Crystal & Space group & Case & experimental value & Method & Remark & Volume per atom [Å^3/atom] \\
\hline
Sc2InAlO6 & R3 & R3 ordering, 100% unlike pairs & - & SevenNet-l3i5 (machine-learned potential) & - & 11.4 \\
ZrWN2 & P-6m2 & - & - & MACE-MPA-0 (machine-learned potential) & - & 11.1 \\
β-CoGa & - & - & volume 11.98 Å³/atom (diffraction) & DFT (PBE) & - & 12.0 \\
B4N3P & Cm & (001)-plane biaxial strain: -0.75% & - & GFN1-xTB (tight binding) & - & 7.3 \\
wurtzite BeSe & P63mc & - & - & DFT (r2SCAN) & - & 17.3 \\
Ni2InSb & Pmma & - & - & DFT (PBE) & - & 17.6 \\
ScBAlN3 & P3m1 & - & - & PET-OMAD-S (machine-learned potential) & - & 10.1 \\
Hf3W3Al2C4 & P3m1 & - & - & SCAN & - & 13.2 \\
HfZrTa2Si4 & Pmm2 & - & - & DFT (PBEsol) & - & 16.5 \\
VW4Si10 & I4/mmm & at 8 GPa & - & PET-OMat-S (machine-learned potential) & - & 13.0 \\
HfAlC2 & R-3m & - & - & DFT (r2SCAN) & - & 11.2 \\
lanthanum tantalate (LaTaO4) & Cmc2_1 & (001)-plane biaxial strain: +1.5% & unstrained LaTaO4 (Cmc21): volume 13.61 Å³/atom (diffraction) & DFT-LDA & - & 13.3 \\
In8N7Sb & Cm & - & - & DFT (PBE) & doubtful: the k-mesh, or the interpolation on it, may be too coarse & 18.0 \\
MgZnO2 & P3m1 & (0001)-plane biaxial strain: +2% & - & LAK & - & 12.3 \\
wurtzite indium arsenide & - & - & InAs (F-43m): volume 27.79 Å³/atom (diffraction) & SevenNet-0+D3(BJ) (machine-learned potential) & - & 28.4 \\
WGeSi & Amm2 & +1% [010] uniaxial strain & - & SevenNet-l3i5 (machine-learned potential) & - & 14.5 \\